Calculated properties

According to r2SCANh, monoclinic Hf7O32TiZn16 (space group C2/m) has a formation energy of -2.50 eV/atom.
At the r2SCAN+U level, spessartine (Al2Mn3O12Si3) shows a formation energy of -2.90 eV/atom. Experimentally, it has a formation enthalpy of -2.951 eV/atom (polycrystal).